Simulation summary

Cr-Co-In-Ga compound Cr3Co6In2Ga [Immm] by vdW-DF-cx => density of states within about 0.4 eV of the Fermi level 1.155 states/eV per atom, spin polarisation near the Fermi level 68.44 %, largest spin moment on one atom 1.887 μB
niobium boride (NbB3) [R-3m] by r²SCAN => volume 9.9 Å³ per atom
AlB3N4 [P-4m2], (001) in-plane biaxial strain of +3.6% by PBEsol => calculated smallest direct gap 2.951 eV
GeSi10C [P3m1], (0001) plane strained biaxially by -3%, remaining dimensions unchanged by MACE-MPA-0 (machine-learned potential) (remark: without LO-TO splitting) => highest zone-center phonon frequency 671 cm⁻¹
AuK2Br2Cl2 [Cmmm], (001) in-plane biaxial strain of -1.5% by PBEsol (remark: without LO-TO splitting) => highest zone-center phonon frequency 272 cm⁻¹
chalcopyrite MgSiAs2 by PBEsol+D3(BJ)-ATM (remark: without LO-TO splitting) => highest zone-center phonon frequency 401 cm⁻¹
silver tin antimonide (Ag2SnSb) [R3m] by r²SCAN => density 7.822 g/cm³, mean distance to the nearest neighbour 2.892 Å, lattice constant a 4.426 Å, lattice constant c 17.12 Å, mean distance from the Ag site to its 7 nearest neighbours 2.923 Å
Al4BP5 [R3m] by GFN1-xTB (tight binding) => volume 19.6 Å³ per atom
gallium aluminum nitride (GaAl2N3) [P3m1], at 4.5 gigapascals by mBEEF => calculated band gap 3.76 eV [lab value: GaAl2N3 (alloy, P63mc): band gap = 4.87 eV (film, optical transmittance and reflectance)]
TiPtSi [F-43m], +0.5% biaxial strain in the (001) plane by DD-RSH-CAM => calculated band gap 1.46 eV
LaPdGe2Sn [I4mm] by LDA => density of states within about 0.2 eV of the Fermi level 0.265 states/eV per atom
W-Mo compound WMo2 [P-1], (010) in-plane biaxial strain of +3% by HSE06 => calculated band gap 0.00 eV
Ga2MgSiO6 [R3] by r2SCAN+D3(BJ) => calculated band gap 4.62 eV
hafnium germanide (HfGe2) [P6_222], at the lattice parameters of TaGe2 by SevenNet-0 (machine-learned potential) => lowest optical phonon at the zone centre (negative if imaginary) 75.13 cm⁻¹
Zr-V-Al compound ZrVAl2 [P4/mmm], at the lattice parameters of TiVAl2 by r²SCAN (remark: doubtful) => resistivity at 300 K 16.4 μΩ cm
ordered Cs0.5K0.5AuSe [Amm2] by mBEEF => volume 36.4 Å³ per atom
anatase HfO2, -2% uniaxial deformation along [001] by PBEsol (remark: without LO-TO splitting) => highest zone-center phonon frequency 650 cm⁻¹ [lab value: unstrained HfO2 (P21/c): highest zone-centre phonon = 773 cm⁻¹ (Raman scattering)]
3R-MoSe2 [R3m], +0.75% uniaxial deformation along [11-20] by r2SCAN+D3(BJ) => lowest optical phonon at the zone centre (negative if imaginary) 170.1 cm⁻¹
Al3BN4 [P-43m], (110) plane strained biaxially by +1%, remaining dimensions unchanged by r²SCAN (remark: without LO-TO splitting) => highest zone-center phonon frequency 773 cm⁻¹
Ti-Ga compound TiGa [Amm2] by MS-PBEl (remark: doubtful: it includes the strain energy of another functional's geometry) => formation energy -0.47 eV per atom
barium zirconium palladium oxide (Ba2ZrPdO6) [Fm-3m] by r²SCAN => volume 13.7 Å³ per atom
Be3Ba3AsP2H3 [R3] by r²SCAN => density 4.504 g/cm³, mean distance to the nearest neighbour 1.934 Å, lattice constant a 7.025 Å, lattice constant c 14.98 Å, mean distance from P to its 3 nearest neighbours 2.340 Å, mean distance from As to its 3 nearest neighbours 2.447 Å
magnesium zinc oxide (Mg5ZnO6) [P-3m1], (0001) in-plane biaxial strain of +0.75% by PBEsol => volume 9.5 Å³ per atom
rock-salt GaTe [Fm-3m] by optB88-vdW => density of states within about 0.2 eV of the Fermi level 0.442 states/eV per atom, mean Fermi velocity 10.42 10⁵ m/s
La4S2TeSeH4 [C2/m] by r²SCAN => mean distance from Te to its 12 nearest neighbours 3.209 Å, mean distance from Se to its 12 nearest neighbours 3.190 Å
KICl [Cm] by HISS => mean electron effective mass 1.09 electron masses
K2NiF2Br2 [C2/m] by r2SCAN+rVV10 => formation energy -2.16 eV per atom
TlBaSe6I [P-6m2] by WC (remark: doubtful: it includes the strain energy of another functional's geometry) => formation energy -0.45 eV per atom
Be4Te3O [P-43m] by MACE-MPA-0 (machine-learned potential) => shear modulus (Hill average) 34.41 GPa, Young's modulus (Hill average) 91.44 GPa, highest zone-centre vibration of the computed cell 541.4 cm⁻¹, energy of mixing from BeTe and BeO in the F-43m structure 373.0 meV/atom, Poisson's ratio (Hill average) 0.329, longitudinal speed of sound in a polycrystal 5.117 km/s
calcium zirconium tin nitride (Ca2ZrSnN4) [P2/m] by HSE12s => bulk modulus 173 GPa
zirconium nickel arsenide (ZrNiAs) [P6_3/mmc] by AM05 => volume 15.6 Å³ per atom
barium rhenium fluoride (BaReF6) [R-3] by r²SCAN => largest spin moment on one atom 1.782 μB